[Boltzmann equation in r²SCAN] CdAlON (Pmc21): Wigner coherence term as a fraction of the total lattice thermal conductivity at 300 K (r2SCAN, Boltzmann transport) = 0.59 %, average phonon linewidth-to-frequency ratio at 300 K from the Boltzmann transport equation with r2SCAN = 1.01 %
[G₀W₀@r²SCAN] rhombohedral Pb2 Pd3 S2 (R-3m): G0W0 quasiparticle lifetime of electrons 2 eV above the Fermi level = 10.9 fs, G0W0 electron inelastic mean free path at 2 eV = 5.5 nm, G0W0 electron inelastic mean free path at 5 eV = 1.7 nm, G0W0 hole lifetime at 2 eV = 6.8 fs, hot-hole inelastic mean free path λh at 2 eV from one-shot GW = 1.07 nm
[r2SCAN] orthorhombic Fe6 Ga6 Ho1 (Immm): shear modulus μ = 72 GPa, elastic modulus = 183 GPa
[HSEsol] Cd2Sn2Sb3P (C2): ΔEf = -0.07 eV atom⁻¹
[an optimally tuned hybrid (PBE-based)] orthorhombic Ag1 B1 Cd2 S4 (Pmn21): tuned short-range exact-exchange admixture = 27.2 %, mean-square spread of the Wannier orbital chosen for optimal tuning = 2.59 Å²
[HSE06] monoclinic Hf1 Na3 O12 Si3 Ta1 (Cc): volume = 13.3 Å3/atom
[r2SCAN] LiSbO3 (R3c): κph,a (300 K, r2SCAN BTE) = 15.62 W/(m K), b-axis κl at T = 300 K obtained by solving the BTE with the r²SCAN functional = 15.62 W/(m K), c-axis κ_lat at 300 K from first-principles Boltzmann transport (r²SCAN) = 22.38 W/(m K), cutoff MFP giving half of the total lattice thermal conductivity at 300 K by the BTE with the r2SCAN meta-GGA = 52.3 nm, r2SCAN-BTE orientationally averaged lattice thermal conductivity at 300 K in the isotopically pure limit = 18.08 W/(m K), four-phonon scattering fraction for heat-carrying modes at 300 K from the Boltzmann transport equation with r2SCAN = 8.2 %
[HSE06+D3] matlockite-type BiOI: calculated bandgap energy = 2.43 eV; vs measured: band gap = 1.79 eV (matlockite (PbFCl) type)
[derived from AMSET without the carriers' screening of phonons (r²SCAN's bands fitted to HSE06's, with spin-orbit coupling), and from the phonons' Boltzmann equation (r²SCAN+rVV10)] NaCl-type MgSe: peak p-type ZT at 600 K with the lattice thermal conductivity scaled from 300 K = 0.091
[HSE06] orthorhombic Al1 Lu1 O3 (Pnma): κL along a at 300 K (HSE06, BTE) = 9.79 W/(m K), lattice contribution to the thermal conductivity along b at 300 K (Boltzmann transport, HSE06 hybrid functional) = 11.06 W/(m K), component of the lattice thermal conductivity tensor along c at 300 K (DFT-HSE06, BTE) = 10.97 W/(m K), κ-weighted median phonon MFP (HSE06, BTE, 300 K) = 84.9 nm, direction-averaged LTC in the isotopically pure limit at 300 K (phonon BTE at the HSE06 level) = 10.64 W/(m K), four-phonon scattering rate normalized to the total rate for heat-carrying phonons at 300 K (BTE at the HSE06 level) = 6.2 %; vs measured: thermal conductivity = 11 W/(m K) (perovskite, 298 K, undoped, average of literature values)
[r2SCAN] orthorhombic Al2 Ba1 Zn3 (Cmcm): theoretical density = 5.23 g/cc, energy above the lowest-energy combination of other phases = 23 meV/atom, cohesive energy Ec = 2.52 eV atom⁻¹, N(EF) = 0.28 per eV per atom
[HSE06] orthorhombic B3 Cs1 Ge1 O7 (Pna21): calculated minimum direct energy gap = 6.72 eV, calculated E_gap with SO coupling = 6.72 eV; vs measured: band gap = 5.76 eV
[Boltzmann equation in r²SCAN+U] Mn2VO5 (Pnma), temperature: 300, grain: 50 (remark: without scattering by spins): average lattice thermal conductivity at 300 K from the Boltzmann transport equation with r2SCAN+U = 2.63 W/(m K), smallest principal value of the lattice thermal conductivity tensor at 300 K from the Boltzmann transport equation with r²SCAN+U = 2.22 W/(m K), r2SCAN+U Boltzmann-transport phonon thermal conductivity anisotropy factor (highest/lowest direction) at T = 300 K = 1.45, mean phonon thermal conductivity κph at 300 K and 50 nm grain size calculated using r2SCAN with a Hubbard U correction = 2.0 W/(m K)
[r²SCANh] ilmenite-type LiNbO3 (R-3) (remark: without LO-TO splitting): top zone-centre optical mode = 805 cm-1; vs measured: highest zone-centre phonon = 738 cm⁻¹ (powder, Raman scattering)
[r2SCAN] zinc-blende CdSe (F-43m), temperature: 300, grain: 20: largest principal value of the r2SCAN BTE lattice thermal conductivity tensor at 300 K = 8.21 W/(m K), r2SCAN-BTE orientationally averaged lattice thermal conductivity at 300 K in the isotopically pure limit = 8.44 W/(m K), four-phonon scattering fraction for heat-carrying modes at 300 K from the Boltzmann transport equation with r2SCAN = 37.2 %, cutoff MFP giving half of the total lattice thermal conductivity at 300 K by the BTE with the r2SCAN meta-GGA = 191.4 nm, κph,a (300 K, r2SCAN BTE) = 8.21 W/(m K), b-axis κl at T = 300 K obtained by solving the BTE with the r²SCAN functional = 8.21 W/(m K); vs measured: CdSe (hexagonal, point group 6mm, P63mc): thermal conductivity = 6.2 W/(m K) (single crystal, in the basal plane, 293 K)
[r2SCAN] orthorhombic Pt1 Si1 (P212121): ΔEf = -0.69 eV atom⁻¹; vs measured: Pt1 Si1 (Pnma): formation enthalpy = -120 kJ/mol (298.15 K)
[r2SCAN] half-Heusler TaRuSb (111) (remark: may be polar): surface energy γ = 2.09 J/m²
[r²SCAN, from the Fermi surface] monoclinic Ni3 Rh1 Si4 (Pm): mean intraband plasma frequency = 4.23 eV
[an optimally tuned hybrid (PBE-based, with a spin-orbit correction)] C-type Lu2O3: calculated difference between the minimum direct gap and the fundamental gap with the optimally tuned hybrid functional = 0.00 eV
[Boltzmann equation in r²SCAN] Cu3PTe2S2 (Pmn21): Wigner coherence term as a fraction of the total lattice thermal conductivity at 300 K (r2SCAN, Boltzmann transport) = 9.91 %, mean fractional phonon linewidth ⟨Γ/ω⟩ at T = 300 K from r²SCAN = 6.2 %
[DD-r²SCANH with spin-orbit coupling] tetragonal Ba1 F6 Mg2 (P4/mmm): bandgap difference (lowest direct − fundamental, DD-r2SCANH) = 0.12 eV
[PBEsol] tetragonal Ga1 In2 Na1 (001) (P4/mmm): surface energy γ = 0.45 J/m²
[r2SCAN] tetragonal Co1 Mn1 Sn4 (I4/m): shear modulus μ = 40 GPa, elastic modulus = 102 GPa
[r²SCAN+rVV10] beta-TeO3 (01-15): surface energy γ = 1.80 J/m²
[r²SCAN, at 300 K with vibrations] Fe5Co2 (R-3m): r2SCAN volume at 300 K including vibrational effects = 11.62 Å3/atom
[r2SCAN] monoclinic C1 Mo1 Ta1 (31-1) (C2/m): surface energy γ = 2.38 J/m²
[r2SCAN] tetragonal Ca2 Mn1 O4 (I4/mmm): volume = 11.5 Å3/atom
[HSE06] Sr2Al2O5 (Pbca): high-frequency relative permittivity = 2.94, frequency of the lowest-lying optic mode at the zone centre = 63 cm-1, highest phonon frequency at Γ with the non-analytical term correction = 869 cm-1
[r²SCAN+U] monoclinic Ba1 Mn1 O8 V2 (C2/c): shear modulus μ = 33 GPa, elastic modulus = 84 GPa
[r2SCAN] cubic Ho1 N1 (Fm-3m): volume = 14.3 Å3/atom; vs measured: volume = 14.44 Å³/atom (diffraction)
[r2SCAN] Ti2NbO6 (P-31m), (10-12) surface: workfunction = 4.36 eV
[r2SCAN] orthorhombic Co1 Ga3 Mg2 (Cmcm): K0 = 82 GPa